* low-temperature orthorhombic La2NiO4: CHGNet 0.3.0 (machine-learned potential) atomic volume 13.9 Å3/atom; vs experiment: volume 13.46 Å³/atom (diffraction)
* BiSbP2Te6 (Cm), (100) biaxial strain, ε = -1.5%: r2SCAN+D3(BJ) atomic volume 30.3 Å3/atom
* Cr4TiC5 (R-3m): PBEsol formation energy -0.13 eV/atom
* InHfZr4N4 (Cm): revTPSS (remark: doubtful: it includes the strain energy of another functional's geometry) formation energy -0.95 eV/atom
* TaSn3S2Se6 (P2/m): rev-vdW-DF2 lattice constant a 6.033 Å, unit cell dimension b 3.711 Å, c 13.41 Å, ρ 5.944 g/cc, mean distance to the closest neighbouring atom 2.620 Å, β angle of the conventional unit cell 90.03 degrees
* PdNiSn2 (P4mm), (001) biaxial strain, ε = +1.5%: PBEsol atomic volume 17.9 Å3/atom
* PdFeCl4 (I-4), spins up-up-down-down: WC max. atomic spin moment ms 3.300 μB, energy difference E − E(ferromagnetic start) 41.36 meV per Fe atom
* InBi (P4/nmm), biaxially strained by +2.4% in the (110) plane, cell otherwise fixed: r2SCAN (remark: doubtful: the k-mesh, or the interpolation on it, may be too coarse) electronic density of states near the Fermi level (within about 0.2 eV) 0.256 states/eV per atom, average Fermi velocity 5.475 10⁵ m/s
* Hf2Pd3Au4 (C2/m), +2.4% uniaxial deformation along [010]: HSE06 atomic volume 17.0 Å3/atom
* Mo2Ga3Si (Fdd2): SevenNet-0 (machine-learned potential) (remark: doubtful: it relaxed to a cell whose proportions differ from the given one's by over 8%; without LO-TO splitting) highest Γ-point phonon frequency 426 cm-1
* L12 PtNi3 (Pm-3m), shear strain of +3.6% between the [110] and [001] directions: MVS electronic density of states near the Fermi level (within about 0.2 eV) 1.419 states/eV per atom, average Fermi velocity 2.786 10⁵ m/s, spin polarisation near the Fermi level -80.00 %, max. atomic spin moment ms 0.838 μB
* KP3O8 (C2/m): LDA atomic volume 11.3 Å3/atom
* C4H6N4O3S2 (P-1), at 3 GPa: r2SCAN+D3(BJ)-ATM (remark: doubtful) mh* (harmonic average over directions) 4.594 mₑ
* Ti2Fe (I4/mmm): r2SCAN electronic density of states near the Fermi level (within about 0.2 eV) 1.070 states/eV per atom, average Fermi velocity 2.638 10⁵ m/s
* double perovskite Ba2LuRuO6: LAK magnetic moment per atom 0.30 μB per atom
* Mg2RhAl (P63/mmc): PET-OMat-S (machine-learned potential) atomic volume 17.8 Å3/atom